{"compound": "(100) Ta₄Ir surface", "space_group": "I4/m", "system": "10.7 Å thin film", "method": "vdW-DF2", "E_vac − E_F [eV]": 3.5}
{"compound": "(001) LaRhIn₂ surface", "space_group": "Cmcm", "system": "11.9 Å thin film", "method": "optB88-vdW", "E_vac − E_F [eV]": 4.1}
{"compound": "(101) ZrCo₂Ni₄ surface", "space_group": "I4/mmm", "system": "11.0 Å thin film", "method": "AM05", "E_vac − E_F [eV]": 4.4}
{"compound": "(110) Ti₂MoAl surface", "space_group": "P4/mmm", "system": "11.4 Å thin film", "method": "PBEsol", "E_vac − E_F [eV]": 4.6}
{"compound": "(010) AgCu₅ surface", "space_group": "Amm2", "system": "7.9 Å thin film", "method": "r2SCAN+D3(BJ)", "E_vac − E_F [eV]": 4.4}
{"compound": "(112̄0) anti-CdCl2-type diyttrium carbide surface", "system": "5.3 Å thin film", "method": "SG4", "E_vac − E_F [eV]": 2.8, "observed": "Y2C (R-3m): work function 2.9 eV (polycrystal, photoelectron spectroscopy)"}
{"compound": "Y2ScAu", "space_group": "Imm2", "system": "(010) surface, 12.7 Å film", "method": "PBEsol", "E_vac − E_F [eV]": 3.5}
{"compound": "HfZrS₂Te₂", "space_group": "P2/m", "system": "isolated sheet, 2-layer", "method": "r2SCAN+rVV10", "E_vac − E_F [eV]": 5.1}